CuMnGaO3 in P3m1 by r2SCAN+U -> V/N 11.6 A^3/atom
Br4H3Tl (01-15) surface in R-3c, rhombohedral by r2SCAN+rVV10 -> surface energy 0.17 J/m^2
tetragonal Pt2Si by DFT-r2SCAN -> V/N 15.4 A^3/atom [measured: volume 15.49 Å³/atom (diffraction)]
lanthanum copper antimonide LaCu3Sb2 in P4/nmm, tetragonal by r2SCAN+rVV10 -> crystal density 7.82 g/cm3, formation energy ΔEcp relative to the most competing phases 66 meV/atom, cohesive energy 4.20 eV/atom, N(EF) 0.35 per eV per atom
O10Y6 in P21/m, monoclinic by DFT-r2SCAN -> enthalpy of formation -3.59 eV/atom
magnesium titanium vanadium nitride Mg4Ti3VN8 in P63/mmc, hexagonal by DFT-r2SCAN -> V/N 9.6 A^3/atom
NbSn intermetallic in P213, cubic by DFT-r2SCAN -> crystal density 8.70 g/cm3, formation energy ΔEcp relative to the most competing phases 57 meV/atom, cohesive energy 4.96 eV/atom, N(EF) 0.41 per eV per atom
Sc2Fe3Si3 in P4/nmm by DFT-r2SCAN -> V/N 14.5 A^3/atom